According to r2SCANh, Y5GaSe5 in C2/m, monoclinic has a calculated electronic band gap of 0.00 eV.

At the HSE06, as a correction to r2SCAN+rVV10 level, Cu2MgSiTe4(102) surface in I-4, tetragonal shows an ionisation potential at the HSE06 level of 5.56 eV and an EA (HSE06, most stable surface) of 4.19 eV.

At the r²SCAN level, double perovskite La2MgIrO6(10-3) surface (remark: may be polar) shows a specific surface energy of 1.66 J/m².

According to HSE06 with spin-orbit coupling where it matters, at 300 K, Zn2AlO2N in Cmc21 has a m*_DOS,e (HSE06) of 0.30 mₑ.

At the r2SCAN, against HSE06's band edges level, a molybdenum-on-thorium substitution (Mo(Th)) in Th2Se5 in Pbcn, orthorhombic shows a depth ΔE of the deepest defect level from the closer of Ec and Ev of 0.24 eV.

According to DFT-LDA, SbAs in R3m, rhombohedral has a total magnetic moment per atom of 0.00 μ_B/atom.

At the DD-RSH-CAM with spin-orbit coupling level, HgBeSe2 in P-4m2 shows a calculated energy by which the lowest direct gap exceeds the band gap with the DD-RSH-CAM functional of 0.00 eV.

According to r2SCAN+rVV10, Si2BAs in R3m has a formation energy from the elements of 0.08 eV atom⁻¹.

According to r2SCAN+rVV10, K3AuSe2 in R-3c, rhombohedral has a V/N of 34.0 A^3/atom. Experiment gives it a volume of 34.49 Å³/atom (diffraction).

According to r²SCAN, AlSiTe in R-3m has a shear modulus of 17 GPa and a Young's modulus E of 41 GPa.

At the r2SCAN+rVV10 level, BiAl2Se4 in P4/nnc, tetragonal shows a mass per unit volume of 5.09 g/cm^3, an energy above the lowest-energy combination of other phases of -40 meV per atom and an energy of cohesion of 3.83 eV atom⁻¹.

At the r²SCAN level, Sc2NiP in Amm2, orthorhombic shows a formation energy from the elements of -1.09 eV atom⁻¹.